DFT results

r²SCAN gives rock-salt CdO a unit-cell parameter a of 4.706 Å, a mass density of 8.184 g cm⁻³, a nearest-neighbor distance averaged over all atoms of 2.353 Å, a smallest first-neighbour distance of cadmium of 2.353 Å and a longest Cd bond length in the first coordination shell of 2.353 Å. In experiments on CdO (Fm-3m), a = 4.69 Å (sodium chloride structure, 298 K) and the density is 8.2386 g/cm³ (rock salt, 300 K, X-ray density). GGA-PBEsol predicts that O6V2Zn [C2/m, No. 12] (in the CdV2O6 lattice) has an εs of 21.0. Experiment gives unstrained O6V2Zn (C2/m) a static permittivity of 14.6 (polycrystal, microwave dielectric measurement). LDA predicts that C4NV4W [R-3m, No. 166] has a formation enthalpy of -0.65 eV/atom. M06 gives CO2 [P6222, No. 180] a calculated Eg (direct) of 9.726 eV.